Computed values

Cs<sub>2</sub>LiCrI<sub>6</sub> [P-3m1], neutral vacant Cs site, 30-atom cell; HSE (remark: doubtful: the moment doesn't fit the electron count, so bands are partly filled on this k-mesh); calculated largest gap near E<sub>F</sub> 1.802 eV; calculated gap between the highest occupied and lowest unoccupied levels 0.000 eV; net magnetic moment of the simulation cell (spin only) 8.25 μ_B; largest single-site spin moment (m<sub>max</sub>) 3.291 μ_B
OsCd<sub>2</sub>C<sub>6</sub>N<sub>6</sub> [P-31m], neutral vacant N site, 30-atom cell, from the pure elements; MACE-MPA-0+D3(BJ) (machine-learned potential); defect formation enthalpy ΔH<sub>f</sub> 4.38 eV
(0001) YPt<sub>2</sub>Pd<sub>3</sub> surface [R-3m], 21.1 Å film; r²SCAN; work function 4.17 eV
Pd<sub>8</sub>Te [I4/mmm]; PET-MAD-S 1.6 (machine-learned potential); E<sub>form</sub> -0.12 eV atom⁻¹
Pd<sub>2</sub>AuCu<sub>2</sub> [C2/m]; PET-MAD-S 1.6 (machine-learned potential) (remark: without LO-TO splitting); highest phonon wavenumber at q = 0 (without LO–TO splitting) 203 cm⁻¹
cubic perovskite strontium metasilicate, Mo substitutional on Si, 1 in 8; HSE; net magnetic moment of the simulation cell (spin only) 2 μ_B
TaBSe [R-3m], neutral vacant Ta site, 24-atom cell; OFR2; electronic density of states near the Fermi level (within about 0.4 eV) 0.314 states/eV per atom
(100) Mo<sub>2</sub>RuTe<sub>4</sub> surface [P-1], 13.8 Å film; HSE; electron affinity 4.23 eV
CdHg<sub>2</sub>Mg<sub>2</sub>S<sub>4</sub>Se [Imm2]; GGA-PBEsol; electronic density of states near the Fermi level (within about 0.4 eV) 0.219 states/eV per atom
lithium tetraselenophosphate [I-42m]; GGA-PBEsol; strong-absorption edge at α = 10 × 10⁴ cm⁻¹ 2.631 eV; reflectance at 589 nm 23.51 %; real refractive index (589 nm) 2.882; Im(ñ) at 589 nm 0.048; real refractive index (193 nm) 2.794; Im(ñ) at 193 nm 1.638
CsKRhF6 [P3m1]; HSE; magnetization M 0.11 Bohr magnetons per atom
(10-10) ScNb<sub>2</sub>B<sub>6</sub> surface [P6/mmm], 13.9 Å film; GGA-PBEsol; E<sub>surf</sub> 3.89 J/m2
Mg<sub>2</sub>Zn<sub>5</sub>S<sub>7</sub> [R3m], neutral vacant Mg site (site 2 of 2), 42-atom cell, from the pure elements; GGA-PBEsol; defect formation enthalpy ΔH<sub>f</sub> 5.71 eV
Hf<sub>4</sub>ZnAlN<sub>2</sub> [P-6m2], neutral vacant Al site, 32-atom cell; r²SCAN; electronic density of states near the Fermi level (within about 0.4 eV) 0.400 states/eV per atom
chalcopyrite copper aluminum sulfide [I-42d]; SCAN; calculated largest gap near E<sub>F</sub> 2.272 eV; calculated gap between the highest occupied and lowest unoccupied levels 2.272 eV; vs measured: band gap 3.5 eV (optical absorption and thermoreflectance)
K3NiO2 [P41212]; r²SCAN; lattice parameter a 6.023 Å; lattice parameter c 13.75 Å; vs measured: a = 6.036, c = 14.059 Å (diffraction)
SrGaBi [Pnma]; rev-vdW-DF2; electronic density of states near the Fermi level (within about 0.4 eV) 0.205 states/eV per atom
(100) CsCo<sub>2</sub>S<sub>2</sub> surface [I4/mmm], 7.4 Å film; GGA-PBEsol; magnetization M 0.00 Bohr magnetons per atom
MgPbSn4Se6 [P2/m], neutral Se vacancy (site 2 of 4), 24-atom cell, from the pure elements; HSE (remark: doubtful: it includes the strain energy of another functional's geometry); defect formation enthalpy ΔH<sub>f</sub> 2.19 eV
LaRu2Sb2 [P4/nmm], neutral Ru vacancy (5-fold site), 30-atom cell; GGA-PBEsol; electronic density of states near the Fermi level (within about 0.4 eV) 0.636 states/eV per atom
(100) Ag<sub>2</sub>CuInS<sub>4</sub> surface [I-4], 8.4 Å film; HSE; work function 5.63 eV
NbSe<sub>2</sub>I<sub>2</sub> [C2/m], 2D form, 2 layers; HSE06+D3; calculated band gap E<sub>g</sub> 1.93 eV
LaAgZn<sub>2</sub> [Fm-3m]; HSE; electronic density of states near the Fermi level (within about 0.4 eV) 0.377 states/eV per atom
Hf2ZrC2N [P3m1]; SCAN; electronic density of states near the Fermi level (within about 0.4 eV) 0.161 states/eV per atom
HfZrZn4 [F-43m], neutral Zn vacancy, 24-atom cell; r²SCAN; mean outward relaxation of the nearest neighbours around the defect -0.050 Å; largest atomic shift in the host crystal 0.052 Å
InSbSTe<sub>2</sub> [P1], neutral vacant In site (site 2 of 2), 30-atom cell, from the pure elements; MS0 (remark: doubtful: it includes the strain energy of another functional's geometry); defect formation enthalpy ΔH<sub>f</sub> 1.78 eV
Mg2CuAl [P4mm], Zn substituting for Mg (next to 1 Al, 4 Cu and 8 Mg), 1 in 16; rMS-RPBEl; electronic density of states near the Fermi level (within about 0.4 eV) 0.339 states/eV per atom
YKFr2Br6 [Fm-3m], K(Fr) (q = 0), simulation box of 40 atoms; r²SCAN; mean outward relaxation of the nearest neighbours around the defect -0.035 Å; largest atomic shift in the host crystal 0.037 Å
FeCo<sub>4</sub>Pd<sub>5</sub>PtCu [Pm]; HSE (remark: doubtful: the cell isn't fully relaxed); electronic density of states near the Fermi level (within about 0.4 eV) 0.264 states/eV per atom; DOS spin polarization near E<sub>F</sub> -29.32 %; largest single-site spin moment (m<sub>max</sub>) 3.665 μ_B
SnGe<sub>4</sub>Si [Pm], neutral Si-on-Ge antisite defect (site 2 of 8), 24-atom cell; r²SCAN; electronic density of states near the Fermi level (within about 0.4 eV) 0.041 states/eV per atom
MgGa3 [Pm-3m], (111) surface, 7.2 Å film; BEEF-vdW (remark: doubtful: the k-mesh, or the interpolation on it, may be too coarse); electronic density of states near the Fermi level (within about 0.2 eV) 0.494 states/eV per atom
Pt2Si [I4/mmm]; HSE; electronic density of states near the Fermi level (within about 0.4 eV) 0.211 states/eV per atom